Calculated properties

formula  space group  system  functional  remark  result  measured
SrZn3O4  Cm, No. 8  -  r2SCAN  -  lattice thermal conductivity along a at 300 K by the Boltzmann equation in r2SCAN 3.26 W/(m K); lattice thermal conductivity along b at 300 K by the Boltzmann equation in r2SCAN 5.17 W/(m K); lattice thermal conductivity along c at 300 K by the Boltzmann equation in r2SCAN 3.80 W/(m K); free path beyond which half of the heat is carried at 300 K by the Boltzmann equation in r2SCAN 27.0 nm; mean lattice thermal conductivity with one isotope of each element at 300 K by the Boltzmann equation in r2SCAN 4.03 W/(m K); share of the heat-carrying phonons' scattering that is by four-phonon collisions at 300 K by the Boltzmann equation in r2SCAN 15.3 %  -
Mg2Sn2As3P  C2, No. 5  -  r2SCAN+rVV10  -  shear modulus 26 GPa; Young's modulus 67 GPa  -
Bi6TeO12  R-3, No. 148  -  r2SCAN  -  net moment 0.0 μB/atom  -
Bi5Se8  F-43m  -  r2SCAN+rVV10  -  calculated band gap 0.0 eV  -
K2TlGdI6  P21/c  -  r2SCAN+rVV10  the magnetic order is undecided  largest atomic moment 7.00 μB; magnetisation 0.19 T; lead of parallel spins over the best other order 0.0 meV per magnetic atom  -
BaMgO2  P3121, No. 152  -  PBE0  -  energy of formation -2.7 eV/atom  -
LaHfPd6  P4/mmm, No. 123  -  the Boltzmann equation for a metal (on r2SCAN's electron-phonon coupling, with PBEsol's spin-orbit correction)  -  mean free path of electrons at 300 K in r2SCAN, with any correction for spin-orbit coupling 31.8 nm; phonon-limited resistivity at 300 K 9.27 μΩ cm; resistivity at 300 K of a square wire 8 nm wide in r2SCAN, with any correction for spin-orbit coupling 17.8 μΩ cm; Drude lifetime of the electrons at 300 K in r2SCAN, with any correction for spin-orbit coupling 40.4 fs; ratio of the highest to the lowest resistivity by direction in r2SCAN, with any correction for spin-orbit coupling 1.23; phonon-limited resistivity at 300 K along the best direction in r2SCAN, with any correction for spin-orbit coupling 8.69 μΩ cm  -
Li3Ni4TiO8  C2/m, No. 12  -  r2SCAN  -  width of the hyperbolic range of photon energy 0.09 eV; chroma C* 10; lightness L* 52; redness a* -2; yellowness b* -9; least plasma energy over polarisations 0.76 eV  -
YZr5O12  P1, No. 1  -  r2SCAN  -  largest longitudinal piezoelectric strain coefficient 8.6 pC/N; largest longitudinal piezoelectric stress coefficient 1.00 C/m²; largest transverse coefficient e31,f of a clamped film 1.65 C/m²; hydrostatic piezoelectric coefficient 1.6 pC/N; largest piezoelectric shear coefficient 18.1 pC/N  -
LiCu3Ge  P21/m  -  r2SCAN, for the best-conducting or the mean polarisation  above a zero of ε1 at 2.42 eV that is too damped to count  energy of the lowest plasmon for the best-conducting or the mean polarisation 14.92 eV  -
tokyoite (Ba2MnV2O8(OH))  -  -  r2SCAN+U  -  volume 14 Å³/atom  volume = 13.60 Å³/atom (293 K, diffraction)
MgCd3Se4  P-43m, No. 215  temperature: 300, mass of: Se, mass: 135.8  Boltzmann equation in r2SCAN+rVV10, with Se's mass set to 135.8  -  share of the lattice thermal conductivity that is tunnelling between modes at 300 K by the Boltzmann equation in r2SCAN, with one element's mass changed 3.00 %; share of the heat-carrying phonons' scattering that is by four-phonon collisions at 300 K by the Boltzmann equation in r2SCAN, with one element's mass changed 27.0 %; free path beyond which half of the heat is carried at 300 K by the Boltzmann equation in r2SCAN, with one element's mass changed 85.6 nm; lattice thermal conductivity along a at 300 K by the Boltzmann equation in r2SCAN, with one element's mass changed 4.69 W/(m K); lattice thermal conductivity along b at 300 K by the Boltzmann equation in r2SCAN, with one element's mass changed 4.69 W/(m K); lattice thermal conductivity along c at 300 K by the Boltzmann equation in r2SCAN, with one element's mass changed 4.69 W/(m K)  -
olivine Mn2GeO4  -  -  r2SCAN+U  without scattering by spins  lattice thermal conductivity along a at 300 K by the Boltzmann equation in r2SCAN+U 2.31 W/(m K); lattice thermal conductivity along b at 300 K by the Boltzmann equation in r2SCAN+U 4.44 W/(m K); lattice thermal conductivity along c at 300 K by the Boltzmann equation in r2SCAN+U 4.69 W/(m K); lattice thermal conductivity in its best direction at 300 K by the Boltzmann equation in r2SCAN+U 4.69 W/(m K); mean lattice thermal conductivity with one isotope of each element at 300 K by the Boltzmann equation in r2SCAN+U 3.85 W/(m K)  -
(001) CaFeSi2O6 surface  C2/c, No. 15  -  r2SCAN  perhaps lowered by a distortion  surface energy 1.1 J/m2  -
YVO4  I41/amd, No. 141  -  Boltzmann equation in r2SCAN  -  share of the lattice thermal conductivity that is tunnelling between modes at 300 K by the Boltzmann equation in r2SCAN 4.95 %; ratio of the best direction's lattice thermal conductivity to the worst's at 300 K by the Boltzmann equation in r2SCAN 1.42; lattice thermal conductivity in its worst direction at 300 K by the Boltzmann equation in r2SCAN 8.09 W/(m K); mean width of the phonons, as a share of their frequency, at 300 K by the Boltzmann equation in r2SCAN 1.89 %; mean lattice thermal conductivity at 300 K by the Boltzmann equation in r2SCAN 9.23 W/(m K)  thermal conductivity = 9.5 W/(m K) (single crystal, along c, undoped, approximate literature average)
K6Ti2O7  P21/c, No. 14  -  HSE06  -  net moment 0.0 μB/atom  -
HfOS  P213  -  Boltzmann equation in r2SCAN  -  share of the lattice thermal conductivity that is tunnelling between modes at 300 K by the Boltzmann equation in r2SCAN 1.31 %; ratio of the best direction's lattice thermal conductivity to the worst's at 300 K by the Boltzmann equation in r2SCAN 1.00; lattice thermal conductivity in its worst direction at 300 K by the Boltzmann equation in r2SCAN 9.01 W/(m K); mean width of the phonons, as a share of their frequency, at 300 K by the Boltzmann equation in r2SCAN 0.77 %; mean lattice thermal conductivity in r2SCAN at 300 K 9.01 W/(m K)  -
BiInO4  P2/c  -  r2SCAN  -  shear modulus 59 GPa; Young's modulus 156 GPa  -
AgInTeS  I212121  -  r2SCAN  -  net moment 0.0 μB/atom  -
AlSiCN  P3m1, No. 156  -  HSE06  -  lattice thermal conductivity in its best direction at 300 K by the Boltzmann equation in HSE06 350.25 W/(m K)  -
HgGa2GeAs4  I-42m, No. 121  temperature: 300, mass of: Hg, mass: 112.4  Boltzmann equation in r2SCAN+rVV10, with Hg's mass set to 112.4  -  share of the lattice thermal conductivity that is tunnelling between modes at 300 K by the Boltzmann equation in r2SCAN, with one element's mass changed 1.47 %; share of the heat-carrying phonons' scattering that is by four-phonon collisions at 300 K by the Boltzmann equation in r2SCAN, with one element's mass changed 17.3 %; free path beyond which half of the heat is carried at 300 K by the Boltzmann equation in r2SCAN, with one element's mass changed 93.5 nm; lattice thermal conductivity along a at 300 K by the Boltzmann equation in r2SCAN, with one element's mass changed 7.49 W/(m K); lattice thermal conductivity along b at 300 K by the Boltzmann equation in r2SCAN, with one element's mass changed 7.49 W/(m K); lattice thermal conductivity along c at 300 K by the Boltzmann equation in r2SCAN, with one element's mass changed 6.77 W/(m K)  -
LaMnSbO6  P312, No. 149  -  Boltzmann equation in r2SCAN+U  -  mean width of the phonons, as a share of their frequency, in r2SCAN+U at 300 K 1.0 %  -
(10-10) Cu2HfGa surface  P63/mmc, No. 194  -  r2SCAN  -  work function 4.7 eV  -
Sc2WO6  P42/mnm, No. 136  -  HSE06  -  calculated least direct gap 3.99 eV; density 5.85 g/cm³; energy above competing phases 26 meV/atom  -